We ran hybrid DFT (HSE06) on TlI3 (R-3m) and found that its calculated band gap is 1.83 eV. When cubic gallium arsenide is calculated with DFT (r2SCAN), the calculated band gap is 0.96 eV. Measurements on it find a band gap of 1.4 eV (zincblende). We ran hybrid DFT (HSE06) on WSeBr4 (#79) and found that its calculated band gap is 2.13 eV. We ran hybrid DFT (HSE06) on KPN2 (#122) and found that its calculated band gap is 5.27 eV. When Sm2InGe2 (#127) is calculated with DFT (r2SCAN) (remark: 4f levels left out), the calculated band gap is 0.00 eV. We ran DFT-PBE on ReAgAl (#129) and found that its calculated band gap is 0.00 eV. When ZrTa3P4 (#187) is calculated with DFT (r2SCAN), the calculated band gap is 0.00 eV. We ran hybrid DFT (HSE06) on zirconium nitride fluoride (ZrNF) (#14) and found that its calculated band gap is 3.30 eV. When CuZn2InSe4 (#82) is calculated with hybrid DFT (HSE06), the calculated band gap is 1.40 eV. When Pb2Th5O12 (#139) is calculated with hybrid DFT (HSE06), the calculated band gap is 3.52 eV. When Ra2P2S6 (#166) is calculated with G0W0 with spin-orbit coupling, the calculated band gap is 4.09 eV. When Zn2InGaO5 (#194) is calculated with hybrid DFT (HSE06), the calculated band gap is 3.07 eV. Experimentally, Zn2InGaO5 (P63/mmc) has a band gap of 3.23 eV (powder, optical gap). When sodium tetrafluorobromate (NaBrF4) (#140) is calculated with DFT (r2SCAN), the calculated band gap is 3.55 eV. We ran r²SCAN+rVV10 on In4Te5 (#164) and found that its calculated band gap is 0.00 eV. We ran r²SCAN+rVV10 on Li2CeBr2Cl4 (#12) and found that its calculated band gap is 1.52 eV. When SrAg2ZrF8 (#139) is calculated with DD-r²SCANH with spin-orbit coupling, the calculated band gap is 7.07 eV.